First-principles data

SevenNet-l3i5 (machine-learned potential) predicts that a V_Ga[0] center (site 2 of 2) in monoclinic digallium triselenide (supercell of 30 atoms, under selenium-rich conditions) has a defect formation enthalpy ΔHf of 1.1 eV.
PBE+D3(BJ) gives ordered W0.5Mo0.5S1.5Se0.5 [Pm] a harmonic mean of the directional hole effective masses of 0.735 m₀.
Experiment gives bulk CuInSe2 (chalcopyrite, I-42d) a band gap of 0.98 eV. HSE06 gives the (110) face of α-copper indium diselenide (slab thickness = 4.1 Å) a calculated smallest valence-to-conduction band gap at the same k-point of 2.152 eV.
LDA predicts that a S_Sn[0] center (site 2 of 2) in ordered Hf0.5Ti0.5SnS4 [P3m1] (36-site supercell, all Δμ = 0 relative to the elemental phases) (remark: doubtful: it includes the strain energy of another functional's geometry) has a defect formation enthalpy ΔHf of 2.0 eV.
In the lab, bulk LiGaS2 (orthorhombic Pna21) shows a band gap of 4.15 eV (single crystal, optical absorption). PBEsol gives the (100) face of lithium gallium sulfide (LiGaS2) [Pna21] (slab thickness = 13.1 Å) a calculated Eg of 2.4 eV.
r2SCAN+rVV10 gives the (110) surface of ScGaAl2P4 [P4/mmm] (10.3 Å film) a density of states within about 0.2 eV of the Fermi energy of 0.277 states/eV per atom.
HSE06@PBE predicts that GaAl5N6 [P3m1] has a calculated widest band gap in the vicinity of the Fermi level of 4.158 eV and a calculated occupied-unoccupied gap of 4.158 eV.
PET-MAD-S 1.6 (machine-learned potential) gives ordered VW0.5Mo0.5S4 [Pmm2] (remark: doubtful: it includes the strain energy of another functional's geometry) a formation energy from the elements of -1.0 eV atom⁻¹.